beta-tridymite SiO$_2$ (P6$_3$/mmc, No. 194), at 4 GPa; rSCAN; volume 16.4 Å³/atom; vs observed: SiO2 (P63/mmc) at ambient pressure: volume = 15.23 Å³/atom (diffraction)
rutile VO$_2$; CHGNet 0.3.0 (machine-learned potential) (remark: doubtful: it relaxed to a cell whose proportions differ from the given one's by over 8%); shear modulus (Hill average) 60.97 GPa; Young's modulus (Hill average) 166.6 GPa; elastic constant C11 259.9 GPa; elastic constant C12 205.9 GPa; elastic constant C13 167.4 GPa; elastic constant C33 271.2 GPa